Calculations on a neutral N vacancy (site 6 of 6) in Sc3GaAl2N6 (Pm) (24-atom cell) with DFT (r2SCAN) yield a calculated widest DOS gap near the Fermi level E$_F$ of 0.955 eV and a calculated HOMO-LUMO gap of 0.000 eV.
With PBEsol+U, we obtain for Ti incorporated on the vanadium sublattice (site 2 of 2) in HfV$_2$MoO$_{10}$ (Pmn2$_1$, #31) (substitution level 1/4) a calculated widest DOS gap near the Fermi level E$_F$ of 2.081 eV and a calculated HOMO-LUMO gap of 0.000 eV.
Calculations on Se substituting for S (site 3 of 4) in Ag2SbAlS4 (P1) (1 in 16) with rev-vdW-DF2 yield a calculated widest DOS gap near the Fermi level E$_F$ of 1.069 eV and a calculated HOMO-LUMO gap of 1.069 eV.
Calculations on Se incorporated on the Te sublattice (next to 2 Hg and 2 Mg) in MgHg$_2$Te$_3$ (Cm, #8) (substitution level 1/18) with hybrid DFT (HSE06) yield a calculated widest DOS gap near the Fermi level E$_F$ of 1.035 eV and a calculated HOMO-LUMO gap of 1.035 eV.
With GW (G0W0@r2SCAN), we obtain for a neutral vacant Cl site in cesium hexachloroplumbate(IV) (P$\bar{3}$, #147) (supercell of 27 atoms) a calculated widest DOS gap near the Fermi level E$_F$ of 2.585 eV and a calculated HOMO-LUMO gap of 1.595 eV.
Calculations on Cu$_2$HgSiS$_2$Se$_2$ (Fmm2, #42) with optB86b-vdW yield a calculated widest DOS gap near the Fermi level E$_F$ of 0.326 eV and a calculated HOMO-LUMO gap of 0.326 eV.
With DD-PBE0, we obtain for a neutral Bi antisite on the Cr site in BiCrF$_6$ (R$\bar{3}$, #148) (supercell of 32 atoms) a calculated widest DOS gap near the Fermi level E$_F$ of 6.781 eV, a calculated HOMO-LUMO gap of 6.781 eV, a M$_{tot}$ per cell of 9 μ_B and a maximum site-projected spin moment of 2.585 μ_B.
With hybrid DFT (HSE06), we obtain for a neutral Ca interstitial in CaH2O2 (P-3m1) (70-atom cell) (remark: doubtful: the moment doesn't fit the electron count, so bands are partly filled on this k-mesh) a calculated widest DOS gap near the Fermi level E$_F$ of 5.224 eV, a calculated HOMO-LUMO gap of 0.000 eV, a M$_{tot}$ per cell of 1.25 μ_B and a maximum site-projected spin moment of 0.114 μ_B.
Calculations on PdSnS (P213) with SCAN0 yield a calculated widest DOS gap near the Fermi level E$_F$ of 1.184 eV and a calculated HOMO-LUMO gap of 1.184 eV.
With hybrid DFT (HSE06), we obtain for a two-dimensional crystal of InSbGeTe$_4$ a calculated widest DOS gap near the Fermi level E$_F$ of 0.776 eV and a calculated HOMO-LUMO gap of 0.776 eV.
With DFT (PBEsol), we obtain for Sn substituting for In (site 3 of 3) in Sc4In3N7 (Imm2) (1 in 6) a calculated widest DOS gap near the Fermi level E$_F$ of 1.149 eV and a calculated HOMO-LUMO gap of 0.000 eV.
Calculations on TlGeSbBr6 (P312) with LC-ωPBE yield a calculated widest DOS gap near the Fermi level E$_F$ of 7.450 eV and a calculated HOMO-LUMO gap of 7.450 eV.
With hybrid DFT (HSE06), we obtain for Te incorporated on the As sublattice (site 2 of 2) in In$_2$Al$_3$As$_4$Sb (I$\bar{4}$m2, #119) (substitution level 1/12) a calculated widest DOS gap near the Fermi level E$_F$ of 1.107 eV and a calculated HOMO-LUMO gap of 0.000 eV.
Calculations on a neutral S antisite on the Ni site (site 2 of 2) in Rb$_2$Ni$_3$S$_4$ (Fmmm, #69) (supercell of 36 atoms) with hybrid DFT (HSE06) yield a calculated widest DOS gap near the Fermi level E$_F$ of 2.279 eV and a calculated HOMO-LUMO gap of 2.279 eV.
Calculations on a neutral H self-interstitial in NaAcFeH$_6$ (P3m1, #156) (supercell of 27 atoms) with hybrid DFT (HSE06) yield a calculated widest DOS gap near the Fermi level E$_F$ of 2.100 eV, a calculated HOMO-LUMO gap of 0.000 eV, a M$_{tot}$ per cell of 1 μ_B and a maximum site-projected spin moment of 0.427 μ_B.
Calculations on a neutral Ge antisite on the Se site in Ge$_2$SeTe (R3m, #160) (supercell of 28 atoms) with r2SCAN+rVV10 yield a calculated widest DOS gap near the Fermi level E$_F$ of 0.401 eV and a calculated HOMO-LUMO gap of 0.000 eV.
Calculations on Li incorporated on the Se sublattice (site 2 of 2) in gamma-gallium selenide (R3m, #160) (substitution level 1/14) with rVV10 yield a calculated widest DOS gap near the Fermi level E$_F$ of 0.226 eV and a calculated HOMO-LUMO gap of 0.000 eV. When undoped GaSe (R3m) is measured, the band gap is 2.1 eV (Photoluminescence).
With DD-r2SCANH, we obtain for a neutral vacant Bi site (site 1 of 2) in Bi$_2$InFeO$_6$ (R3, #146) (supercell of 30 atoms) a calculated widest DOS gap near the Fermi level E$_F$ of 0.614 eV, a calculated HOMO-LUMO gap of 0.000 eV, a M$_{tot}$ per cell of 12 μ_B and a maximum site-projected spin moment of 4.185 μ_B.
With HISS, we obtain for MgZnGa$_4$O$_8$ (R3m, #160) a calculated widest DOS gap near the Fermi level E$_F$ of 5.079 eV and a calculated HOMO-LUMO gap of 5.079 eV. Experiment gives Zn0.5Mg0.5Ga2O4 (alloy, spinel, Fd-3m) an optical gap of 4.75 eV (single crystal, pseudo-direct, optical absorption).
With DFT (r2SCAN), we obtain for a neutral Y interstitial in Mg3Y2Si3N8 (Pm) (32-atom cell) a calculated widest DOS gap near the Fermi level E$_F$ of 0.818 eV and a calculated HOMO-LUMO gap of 0.583 eV.
Calculations on Mn incorporated on the Cu sublattice in Cu$_3$TaS$_3$Te (R3m, #160) (substitution level 1/12) with hybrid DFT (HSE06) yield a calculated widest DOS gap near the Fermi level E$_F$ of 1.111 eV, a calculated HOMO-LUMO gap of 1.111 eV, a M$_{tot}$ per cell of 4 μ_B and a maximum site-projected spin moment of 3.942 μ_B.
With WC, we obtain for Ir incorporated on the Ag sublattice in silver aluminum telluride (I$\bar{4}$2d, #122) (substitution level 1/10) a calculated widest DOS gap near the Fermi level E$_F$ of 0.279 eV and a calculated HOMO-LUMO gap of 0.279 eV. Experimentally, undoped AgAlTe2 (chalcopyrite, I-42d) has a band gap of 2.27 eV (300 K).
Calculations on a neutral vacant Mo site (next to 4 S and 2 Te) in Mo$_2$S$_3$Te (C2/m, #12) (supercell of 24 atoms) with hybrid DFT (HSE06) yield a calculated widest DOS gap near the Fermi level E$_F$ of 0.401 eV and a calculated HOMO-LUMO gap of 0.401 eV.
Calculations on Sb incorporated on the P sublattice in PH$_4$I (P4/nmm, #129) (substitution level 1/8) with DSH yield a calculated widest DOS gap near the Fermi level E$_F$ of 5.630 eV and a calculated HOMO-LUMO gap of 5.630 eV.